Computed values

In the lab, SiC (R3m) shows a formation enthalpy of -65.6 kJ/mol (15R, 298 K). Calculations on 15R-carborundum with LDA (remark: doubtful: it includes the strain energy of another functional's geometry) yield a formation enthalpy of -0.30 eV/atom.
With SevenNet-l3i5 (machine-learned potential), we obtain for WNbC in R3m, #160 a formation enthalpy of -0.22 eV/atom.
Calculations on Pb3STe2 in P-3m1, #164 with PBE yield a formation enthalpy of -0.44 eV/atom.
Calculations on Hg2ZnSe3 in P3m1 with LDA yield a formation enthalpy of -0.34 eV/atom.
With PBEsol, we obtain for SnGe4C in I-4m2, #119 a formation enthalpy of 0.49 eV/atom.
Calculations on BeZnS2 in P-4m2, #115 with r²SCAN yield a formation enthalpy of -1.07 eV/atom.
With LDA, we obtain for GaAlP2 in P3m1 a formation enthalpy of -0.49 eV/atom.
With PBE, we obtain for GaB2P3 in P3m1, #156 a formation enthalpy of -0.16 eV/atom.
When LiZnN (F-43m) is measured, the formation enthalpy is -137 kJ/mol (powder, high-temperature oxide melt drop solution calorimetry). With r²SCAN, we obtain for Nowotny–Juza lithium zinc nitride a formation enthalpy of -0.43 eV/atom.
Calculations on CsKH2F4 in I422, #97 with PBEsol yield a formation enthalpy of -2.31 eV/atom.
Calculations on ordered Ta0.75Nb0.25C in Pm-3m, #221 with PET-MAD-S 1.6 (machine-learned potential) yield a formation enthalpy of -0.72 eV/atom.
Measurements on CaWO4 (I41/a) find a formation enthalpy of -387 kcal/mol (298 K). Calculations on scheelite-type calcium tungsten oxide with r²SCAN (remark: doubtful: it includes the strain energy of another functional's geometry) yield a formation enthalpy of -2.87 eV/atom.